Q: What does DFT (PBE) give for rhombohedral Ge$_3$Si$_7$ in R3m, no. 160 (+1.5% biaxial strain parallel to (0001))?
A: The strain normal to the (0001) plane is -0.536 %.

Q: What does DFT (PBE) give for wurtzite MgO (+3.6% [1-100]/[0001] shear strain)?
A: The mean distance to the nearest neighbour is 1.987 Å, the shortest distance from O to its first shell of neighbours is 1.986 Å and the longest distance from O to its first shell of neighbours is 2.005 Å.

Task: estimate the PBE+D3(BJ) result for cuprite (Cu$_2$O) (under uniaxial strain of +1.5% in the [001] direction).
Answer: lowest optical phonon at the zone centre (negative if imaginary) 63.88 cm⁻¹

Q: What does DFT (PBEsol) give for tetragonal Fe-Pt-Ni compound Fe$_2$Pt$_3$Ni$_3$ in P4mm, no. 99?
A: The volume is 13 Å³ per atom.

Task: estimate the DFT (PBEsol) result for orthorhombic TiSi$_2$O$_6$ in C222, no. 21 (remark: doubtful).
Answer: mean electron effective mass 3.16 electron masses

Q: What does WC give for Heusler Co$_2$MnSi in Fm-3m, no. 225 (constrained to the MnCo$_2$Ge lattice)?
A: The net magnetic moment is 1.2 μB per atom.
Experiment gives unstrained Co2MnSi (L2_1 Heusler, Fm-3m) a saturation moment per atom of 1.25 μB.

Task: estimate the LAK result for orthorhombic GeSi$_3$C$_4$ in Pmm2, no. 25 (-3% equibiaxial strain in (001), other strain components zero).
Answer: calculated band gap 0.0 eV

Task: estimate the DFT-LDA result for orthorhombic Ca$_2$ZrTiO$_6$ (calcium zirconium titanium oxide) in Amm2, no. 38 (constrained to the Pb$_2$ZrTiO$_6$ lattice).
Answer: calculated band gap 2.8 eV

Task: estimate the r2SCAN meta-GGA result for tetragonal Sr-Fe-Cd-Bi compound SrFeCdBi in I4/mmm, no. 139.
Answer: net magnetic moment 0.0 μB per atom

Q: What does r2SCAN meta-GGA give for SbNbO4 in Pna21 (+0.5% biaxial strain in the (001) plane)?
A: The lattice constant a is 5.594 Å, the lattice constant b is 4.958 Å, the lattice constant c is 11.89 Å, the density is 5.615 g/cm³, the mean distance to the nearest neighbour is 1.923 Å and the shortest distance from Sb to its first shell of neighbours is 2.019 Å.
In experiments on SbNbO4 (Pna21), a = 5.557, b = 4.932, c = 11.795 Å (diffraction, on the paper's own axes). In experiments on unstrained SbNbO4 (stibiocolumbite, Pna21), the density is 5.68 g/cm³ (calculated from unit cell, X-ray).

Task: estimate the optB86b-vdW result for a 2D sheet of SnGeBi$_4$Te$_8$ (ε$_{yy}$ = +2%, other strain components zero, y in-plane and ⊥ shortest lattice vector) (remark: doubtful).
Answer: electron affinity 5.2 eV

Q: What does WC give for hexagonal Co-Cu compound CoCu in P-6m2, no. 187 (-0.8% biaxial strain parallel to (10-10))?
A: The net magnetic moment is 0.8 μB per atom.

Q: What does PBE+D3 give for trigonal Sn-Cu-Au compound Sn$_4$CuAu$_3$ in P-3m1, no. 164 (+2% equibiaxial strain in (0001), other strain components zero) (remark: doubtful: it includes the strain energy of another functional's geometry)?
A: The energy relative to the unstrained cell is 25.41 meV/atom.

Q: What does PBEsol0 give for HfTiO4 in Pc?
A: The calculated band gap is 5.1 eV.
Experiment gives HfTiO4 (orthorhombic, Pbcn) an optical gap of 3.42 eV (nanostructure, nanocrystalline sputtered film, allowed indirect transition, optical transmission).

Q: What does SevenNet-l3i5 (machine-learned potential) give for T′-phase CuLa$_2$O$_4$?
A: The volume is 15 Å³ per atom.
Experiment gives CuLa2O4 (Cmce) a volume of 13.63 Å³/atom (diffraction).

Q: What does DFT (PBE) give for RuFe in Pm-3m?
A: The density is 10.05 g/cm³, the mean distance to the nearest neighbour is 2.564 Å, the lattice constant a is 2.960 Å and the shortest distance from Ru to another atom is 2.564 Å.

Q: What does PBE+rVV10L give for NaYIr5Ag5 in Cmm2 (at 12 GPa)?
A: The calculated band gap is 0.0 eV.

Task: estimate the SevenNet-l3i5 (machine-learned potential) result for orthorhombic Hf$_2$ZrNbO$_8$ (hafnium zirconium niobium oxide) in Pmm2, no. 25 (under uniaxial strain of -0.75% in the [100] direction).
Answer: energy relative to the unstrained cell 0.388 meV/atom and uniaxial stress, positive in tension -1.456 GPa

Q: What does GFN1-xTB (tight binding) give for trigonal In$_3$GaAl$_2$P$_6$ (indium gallium aluminum phosphide) in P3m1, no. 156?
A: The shear modulus (Hill average) is 30.03 GPa, the Young's modulus (Hill average) is 78.70 GPa, the elastic constant C11 is 110.5 GPa, the elastic constant C12 is 47.03 GPa, the elastic constant C13 is 44.37 GPa and the elastic constant C33 is 130.9 GPa.

Q: What does MACE-MPA-0 (machine-learned potential) give for orthorhombic GaAl$_2$P$_3$ (gallium aluminum phosphide) in Cmc2$_1$, no. 36 (ordered, space group Cmc21, 56% unlike pairs)?
A: The volume is 21 Å³ per atom.

Task: estimate the DFT (PBEsol) result for tetragonal InAgKCsCl$_6$ in P4$_2$/mmc, no. 131.
Answer: energy relative to the F-43m order -0.939 meV/atom

Task: estimate the rev-vdW-DF2 result for HfSnS4 in Cmmm (-1.5% uniaxial strain along [100]).
Answer: density of states within about 0.2 eV of the Fermi level 0.078 states/eV per atom

Task: estimate the DFT (PBEsol) result for monoclinic Mn-Co-Ni compound Mn$_2$CoNi in P2/m, no. 10 (-2.4% biaxial strain parallel to (001)).
Answer: lattice constant a 4.085 Å, lattice constant b 2.364 Å, lattice constant c 4.282 Å, density 9.635 g/cm³, mean distance to the nearest neighbour 2.360 Å and shortest distance from Co to its first shell of neighbours 2.360 Å

Task: estimate the DFT (PBE) result for InAg3O2 in Pmma.
Answer: shear modulus (Hill average) 3.76 GPa and Young's modulus (Hill average) 10.98 GPa